Simulation summary

tetragonal Co$_2$La$_2$O$_5$ (I$\bar{4}$2m, tetragonal) by r²SCAN => volume per atom 13.8 Å³ per atom
monoclinic arsenic (P2/m, monoclinic) by PBEsol => volume per atom 21.0 Å³ per atom; vs expt.: As (R-3m): volume 21.30 Å³/atom (4 K, diffraction)
MgPb2As2 (R-3m) by r2SCAN+rVV10 => volume per atom 26.2 Å³ per atom
trigonal BaCoO$_2$ (P3$_1$21, trigonal) by r2SCAN+U+rVV10 => volume per atom 16.6 Å³ per atom; vs expt.: volume 16.62 Å³/atom (diffraction)
tetragonal CoF$_4$Tl (P4/mmm, tetragonal) by r2SCAN+U => volume per atom 15.6 Å³ per atom
La3TaAs5 (P63/m), no spin by r²SCAN => volume per atom 23.6 Å³ per atom
ScTi3S6 (Cmc21) by r²SCAN => volume per atom 19.1 Å³ per atom
Sr2CoO4 (P21) by r2SCAN+U => volume per atom 16.5 Å³ per atom
(NH2S2Cl)2(S2Cl2)(Cl2)2 (C2) by r2SCAN+D4 => volume per atom 21.9 Å³ per atom
tetragonal N$_2$NbTi$_2$ (I4/mmm, tetragonal) by r²SCAN => volume per atom 11.5 Å³ per atom
monoclinic Ba$_5$Br$_6$Sn (C2/m, monoclinic) by r2SCAN+rVV10 => volume per atom 45.4 Å³ per atom
K2HgSnSe4 (I-42m) by PBE => volume per atom 30.4 Å³ per atom; vs expt.: volume 28.27 Å³/atom (diffraction)
cubic Cl$_6$CrNaRb$_2$ (Fm$\bar{3}$m, cubic) by r2SCAN+U => volume per atom 26.1 Å³ per atom
MnVSe2 (R-3m) by r²SCAN => volume per atom 19.4 Å³ per atom
orthorhombic AgK$_2$P (Cmcm, orthorhombic) by r²SCAN => volume per atom 28.1 Å³ per atom; vs expt.: volume 28.14 Å³/atom (diffraction)
ErAlF6 (Imma) by PBE => volume per atom 19.3 Å³ per atom
CaThBr6 (Pmma) by r2SCAN+rVV10 => volume per atom 29.0 Å³ per atom
CaCu2O3 (Pmmn) by PBE => volume per atom 12.8 Å³ per atom
trigonal thallium(I) sulfide (P$\bar{3}$m1, trigonal) by r²SCAN => volume per atom 31.9 Å³ per atom; vs expt.: volume 28.71 Å³/atom (diffraction)
monoclinic O$_2$Sb$_2$Se$_3$Sr$_2$ (C2/c, monoclinic) by r²SCAN => volume per atom 25.1 Å³ per atom; vs expt.: O2Sb2Se3Sr2 (P21/c): volume 24.05 Å³/atom (295 K, diffraction)
Ba2BiScO6 (Fm-3m) by r2SCANh => volume per atom 14.6 Å³ per atom
rhombohedral Li$_4$Sn (R$\bar{3}$m, rhombohedral) by r²SCAN => volume per atom 18.0 Å³ per atom
monoclinic Co$_2$O$_6$PtSr (C2/m, monoclinic), no spin by r2SCAN+U => volume per atom 12.7 Å³ per atom
hexagonal AsLa$_3$P$_2$Pd$_3$ (P6$_3$/mmc, hexagonal) by r²SCAN => volume per atom 21.6 Å³ per atom
rhombohedral InNi$_2$SbTi$_2$ (R3m, rhombohedral) by r²SCAN => volume per atom 17.2 Å³ per atom
Na2SrAsH (P4/mbm) by HSE06 => volume per atom 21.7 Å³ per atom
Pd2CuSn (Pmmn) by r²SCAN => volume per atom 15.3 Å³ per atom
cubic Cr$_2$MgTe$_4$ (Fd$\bar{3}$m, cubic) by r²SCAN => volume per atom 28.1 Å³ per atom
ScNiC2 (Amm2) by r²SCAN => volume per atom 10.6 Å³ per atom
scheelite lithium gadolinium fluoride by r²SCAN => volume per atom 12.4 Å³ per atom
BPO4 (Cc) by r²SCAN => volume per atom 10.8 Å³ per atom; vs expt.: BPO4 (P3121): volume 9.48 Å³/atom (diffraction)
KLuS2 (P63/mmc) by r²SCAN => volume per atom 24.7 Å³ per atom; vs expt.: KLuS2 (R-3m): volume 24.61 Å³/atom (301 K, diffraction)